Computed values

MACE-MPA-0 (machine-learned potential) gives Li1 P1 Sn1 (P4/nmm, no. 129) (remark: without LO-TO splitting) a highest zone-center phonon of 329 cm-1.
PET-MAD-S 1.6+D3(BJ) (machine-learned potential) gives B2 N1 P1 (Amm2, no. 38) (remark: without LO-TO splitting) a highest zone-center phonon of 1415 cm-1.
As measured, ScN (Fm-3m) has a highest zone-centre phonon of 340.7 cm⁻¹ (film, spectroscopic ellipsometry). SevenNet-l3i5 (machine-learned potential) gives rock-salt ScN (Fm-3m) (+1.5% biaxial strain in the (001) plane) (remark: without LO-TO splitting) a highest zone-center phonon of 323 cm-1.
DFT-PBEsol predicts that K1 O2 Sc1 (R-3m, no. 166) (remark: without LO-TO splitting) has a highest zone-center phonon of 520 cm-1.
DFT-PBEsol predicts that As3 Ga1 In2 (P-3m1, no. 164) (remark: without LO-TO splitting) has a highest zone-center phonon of 148 cm-1.
PBEsol+SOC gives Al2 As1 Sb1 (P-4m2, no. 115) (+2% biaxial strain parallel to (001)) (remark: without LO-TO splitting) a highest zone-center phonon of 343 cm-1.
DFT-PBEsol predicts that rock-salt hafnium nitride (Fm-3m, no. 225) (remark: without LO-TO splitting) has a highest zone-center phonon of 510 cm-1.
DFT-PBEsol predicts that TlMgBi (P4/nmm) (remark: without LO-TO splitting) has a highest zone-center phonon of 211 cm-1.
DFT-PBEsol gives Heusler TiFe₂Sn (remark: without LO-TO splitting) a highest zone-center phonon of 272 cm-1.
PET-OMat-S (machine-learned potential) gives La1 Zn1 (Pm-3m, no. 221) (-0.5% biaxial strain parallel to (110)) (remark: without LO-TO splitting) a highest zone-center phonon of 116 cm-1.
DFT-PBE predicts that Br1 K1 Se3 (R3m, no. 160) (remark: without LO-TO splitting) has a highest zone-center phonon of 286 cm-1.
As measured, unstrained GeTe (rhombohedral, R3m) has a highest zone-centre phonon of 140 cm⁻¹ (A1 mode, Raman). CHGNet 0.3.0 (machine-learned potential) gives alpha-GeTe (R3m) (+1% biaxial strain in the (11-20) plane) (remark: without LO-TO splitting) a highest zone-center phonon of 56 cm-1.
In experiments on SrF2 (fluorite, Fm-3m) at ambient pressure, the highest zone-centre phonon is 383 cm⁻¹ (300 K). DFT-PBEsol gives cubic strontium fluoride (Fm-3m, no. 225) (pressure: 5 GPa) (remark: without LO-TO splitting) a highest zone-center phonon of 313 cm-1.
PET-MAD-S 1.6 (machine-learned potential) gives Ge1 Nb1 Ti1 (P3m1, no. 156) (remark: doubtful: it relaxed to a cell whose proportions differ from the given one's by over 8%; without LO-TO splitting) a highest zone-center phonon of 288 cm-1.
DFT-PBEsol gives PdGa (P213) (remark: without LO-TO splitting) a highest zone-center phonon of 238 cm-1.
Experimentally, Sn (I41/amd) has a highest zone-centre phonon of 126.6 cm⁻¹ (β-Sn, Γ5 mode, zero-pressure value of fit to pressure data, Raman spectroscopy). DFT-PBEsol gives white tin (tin) (remark: without LO-TO splitting) a highest zone-center phonon of 132 cm-1.
DFT (r2SCAN) gives PtAgCu2 (I-4m2) (remark: without LO-TO splitting) a highest zone-center phonon of 209 cm-1.
DFT-PBEsol predicts that C1 Ge1 Mo2 (P-6m2, no. 187) (remark: without LO-TO splitting) has a highest zone-center phonon of 588 cm-1.
DFT-PBEsol gives Al1 Nb1 (P-3m1, no. 164) (remark: without LO-TO splitting) a highest zone-center phonon of 344 cm-1.
MACE-MPA-0 (machine-learned potential) predicts that N2 Ta1 V1 (P-6m2, no. 187) (remark: without LO-TO splitting) has a highest zone-center phonon of 457 cm-1.
In experiments on unstrained Li2O (antifluorite, Fm-3m), the highest zone-centre phonon is 520 cm⁻¹ (powder, Raman spectroscopy). DFT-PBE predicts that α-lithium oxide (shear strain of +1.5% between the [001] and [110] directions) (remark: without LO-TO splitting) has a highest zone-center phonon of 526 cm-1.
MACE-MPA-0 (machine-learned potential) gives Al1 Cu1 Ru2 (Pmm2, no. 25) (remark: without LO-TO splitting) a highest zone-center phonon of 315 cm-1.
DFT-PBE gives TiCuAl2 (P4/mmm) (remark: without LO-TO splitting) a highest zone-center phonon of 286 cm-1.
PET-OMAD-S (machine-learned potential) gives cuprostibite (dicopper antimonide) (remark: without LO-TO splitting) a highest zone-center phonon of 192 cm-1.
Measurements on CuInS2 (I-42d) find a highest zone-centre phonon of 328 cm⁻¹ (infrared spectroscopy). DFT-PBEsol gives copper indium sulfide (R-3m, no. 166) (remark: without LO-TO splitting) a highest zone-center phonon of 428 cm-1.
When ZnS (F-43m) at ambient pressure is measured, the highest zone-centre phonon is 276.9 cm⁻¹ (inelastic neutron scattering at room temperature). DFT-PBEsol predicts that zinc-blende ZnS (pressure: 4.5 GPa) (remark: without LO-TO splitting) has a highest zone-center phonon of 304 cm-1.
DFT-PBEsol predicts that A15 V₃Pt (Pm-3n, no. 223) (remark: without LO-TO splitting) has a highest zone-center phonon of 294 cm-1.
DFT-PBEsol predicts that hydrophilite (calcium chloride) (remark: without LO-TO splitting) has a highest zone-center phonon of 247 cm-1.
DFT (LDA) predicts that Cu2 In1 Y1 (Fm-3m, no. 225) (at the lattice parameters of YAg₂In) (remark: without LO-TO splitting) has a highest zone-center phonon of 148 cm-1.
DFT-PBEsol gives rock-salt titanium carbide (Fm-3m, no. 225) (remark: without LO-TO splitting) a highest zone-center phonon of 540 cm-1.
DFT-PBEsol predicts that Al2 As3 B1 (P3m1, no. 156) (remark: without LO-TO splitting) has a highest zone-center phonon of 627 cm-1.
PET-OMAD-S (machine-learned potential) gives Al2 Ta1 Zr1 (P4/mmm, no. 123) (remark: without LO-TO splitting) a highest zone-center phonon of 305 cm-1.